Simulation summary

We ran DFT-LDA on CrTiN2 [P4/mmm] (-3% uniaxial strain along [001]) and found that its computed band gap is 0.00 eV.
When rhombohedral Zn<sub>3</sub>HgSeTe<sub>3</sub> [No. 160] is calculated with PET-OMat-S (machine-learned potential), the shear modulus (Hill average) is 18.44 GPa, the Young's modulus (Hill average) is 48.13 GPa, the elastic constant C11 is 68.21 GPa, the elastic constant C12 is 27.66 GPa, the elastic constant C13 is 24.55 GPa and the elastic constant C33 is 79.98 GPa.
We ran DFT-LDA on rhombohedral Fe<sub>2</sub>OSe [No. 166] (remark: not the ground state; doubtful: it includes the strain energy of another functional's geometry) and found that its energy of formation is -0.38 eV per atom.
When tetragonal FeCu<sub>2</sub>PtNi<sub>4</sub> [No. 99] is calculated with MACE-MPA-0 (machine-learned potential), the shear modulus (Hill average) is 76.04 GPa, the Young's modulus (Hill average) is 201.1 GPa, the elastic constant C11 is 241.8 GPa, the elastic constant C12 is 168.4 GPa, the elastic constant C13 is 155.7 GPa and the elastic constant C33 is 256.4 GPa.
When Ti [Fm-3m] is calculated with revPBE, the volume is 17.8 Å³ per atom. When Ti (P63/mmc) is measured, the volume is 17.66 Å³/atom (diffraction).
When TiCo2Al [P4/mmm] (-1.5% uniaxial strain along [001]) is calculated with DFT-LDA, the volume is 11.5 Å³ per atom.
We ran GLLB-SC on CuPt-ordered GaAlAs<sub>2</sub> (under 1.5 GPa) and found that its computed band gap is 1.70 eV.
When AuCuSn2 [Imm2] (+1.5% biaxial strain in the (100) plane) is calculated with DFT (PBE), the longest distance from Au to its first shell of neighbours is 2.940 Å and the strain normal to the (100) plane is -1.708 %.